| Crystal | Space group | Case | Method | Result |
|---|---|---|---|---|
| Sr4Ti3O10 | I4/mmm | Rh on Ti's site | r2SCAN, against HSE06's band edges | E$_{C}$ − E$_{D}$ 2.06 eV; acceptor level position above E$_{v}$ 1.56 eV; deepest defect transition level, from the nearer of the VBM and CBM 1.56 eV |
| PbLi$_{2}$SiO$_{4}$ | #152 | - | r2SCAN meta-GGA | formation enthalpy -2.33 eV atom⁻¹ |
| Ta24Al16SiN8 | R3 | no spin | r2SCAN meta-GGA | volume per atom 14.6 Å³/atom |
| Ru$_{6}$Nb$_{7}$B$_{8}$ (12-30) | #175 | - | r2SCAN meta-GGA | electron work function 5.07 eV |
| Mg2VN3 | Cmc21 | (100) surface | r2SCAN meta-GGA | ionization energy 4.36 eV |
| PbSb2O6-type CaSb2O6 | P-31m | (0001) surface | r2SCAN meta-GGA | surface energy 0.92 J/m^2 |
| Ti$_{4}$N (110) | #65 | - | r2SCAN meta-GGA | surface energy 2.19 J/m^2 |
| FeN$_{4}$H$_{10}$S$_{2}$O$_{8}$ | #2 | - | r2SCAN+rVV10 | max. atomic moment 3.44 μ_B; magnetization 0.00 T; energy of the lowest non-ferromagnetic order relative to the ferromagnetic state -5 meV per magnetic atom |
| Sn$_{4}$Ag$_{3}$Se$_{8}$ | #12 | - | r2SCAN meta-GGA | crystallographic density D$_{x}$ 6.47 g/cc; ΔE vs. competing phases 34 meV per atom; cohesion energy 3.11 eV atom⁻¹; N(E$_{F}$) 0.36 per eV per atom |
| VHfP (001) | #62 | - | r2SCAN meta-GGA | surface energy 2.45 J/m^2 |
| CuCdAlTe3 | Cm | - | r2SCAN+rVV10 | CBM effective mass 0.14 m₀ |
| In$_{3}$Au (110) | #86 | - | r2SCAN meta-GGA | electron work function 4.03 eV |
| Zn$_{2}$SrAs$_{2}$ | #164 | - | r2SCAN meta-GGA | ion-clamped dielectric constant (r²SCAN) 10.72 |
| ScHf6N8 | Fm-3m | - | revTPSS | formation enthalpy -1.80 eV atom⁻¹ |
| Sc$_{5}$PS$_{4}$ | #71 | - | r2SCAN+rVV10 | formation enthalpy -2.09 eV atom⁻¹ |
| Fe2WO6 | Pbcn | - | a search for hops corrected in HSE06 (with a learned potential, which alone relaxed some or all structures) | HSE06 hydrogen interstitial migration energy for three-dimensional diffusion 1.284 eV |
| InZn$_{4}$Ag$_{8}$ | #12 | - | r2SCAN meta-GGA | modulus of rigidity 25 GPa; Young's modulus 70 GPa |
| HfK$_{2}$Se$_{3}$ | #12 | - | r2SCAN+rVV10 | total (electronic + ionic) dielectric constant ε$_{0}$ for screening of a point charge 13.3 |
| Nb$_{7}$TaGd$_{8}$O$_{32}$ | #5 | - | HSE06 hybrid DFT | calculated band gap with SOC 5.26 eV |
| BiSb$_{7}$Te$_{12}$ | #12 | Ca-on-Sb substitution | the study of a defect (r2SCAN+rVV10, against HSE06's band edges) | defect formation energy (DFE) with E$_{F}$ at the center of the band gap, under defect-favoring growth conditions 0.13 eV |
| GaAgCa | #187 | - | the RPA on formation and cohesion (on r2SCAN's orbitals) | RPA formation energy -0.35 eV atom⁻¹; cohesive energy E$_{coh}$ from ACFDT-RPA 2.69 eV atom⁻¹ |
| Ca3Ir4Si4 | I-43m | - | r2SCAN meta-GGA | formation enthalpy -0.97 eV atom⁻¹ |
| Sc$_{2}$AsSe | #194 | - | r2SCAN meta-GGA | formation enthalpy -1.77 eV atom⁻¹ |
| Be15GaSn16P32 | P-4 | - | HSEsol | calculated band gap 0.00 eV |
| Cr$_{2}$Hf | #227 | - | DFT (PBEsol) | bulk modulus 205 GPa |
| CoZn$_{7}$Cd$_{16}$Mg$_{8}$Se$_{32}$ | #82 | - | r2SCAN+rVV10 | bulk modulus 56 GPa |
| IrMnHf$_{2}$ | #225 | pH: 7 | a Pourbaix diagram (r2SCAN, with tabulated energies of ions and oxides) | thermodynamic driving force for aqueous decomposition at pH 7 and a potential of 1.23 V 6.74 eV atom⁻¹; proportion of atoms other than O and H forming aqueous or gaseous species at 1.23 V and pH 7 0.00 %; Pilling–Bedworth ratio for the O-containing solids formed at pH 7 and 1.23 V 2.0 |
| L12 MnPd3 | Pm-3m | - | r2SCAN meta-GGA | crystallographic density D$_{x}$ 10.44 g/cc; ΔE vs. competing phases -1 meV per atom; cohesion energy 4.24 eV atom⁻¹; N(E$_{F}$) 0.79 per eV per atom |
| Mn5Ni8Sn3 | Pm-3m | - | r2SCAN meta-GGA | crystallographic density D$_{x}$ 8.54 g/cc; ΔE vs. competing phases 33 meV per atom; cohesion energy 4.18 eV atom⁻¹; N(E$_{F}$) 0.67 per eV per atom |
| GaCo$_{2}$Mn$_{2}$Ge | #26 | - | r2SCAN meta-GGA | modulus of rigidity 63 GPa; Young's modulus 162 GPa |
| AgCd$_{3}$(H$_{2}$PO$_{3}$)$_{8}$·4H$_{2}$O | #1 | - | r2SCAN+rVV10 | formation enthalpy -1.41 eV atom⁻¹ |
| CuCsO | #139 | - | r2SCAN meta-GGA | calculated band gap 1.31 eV |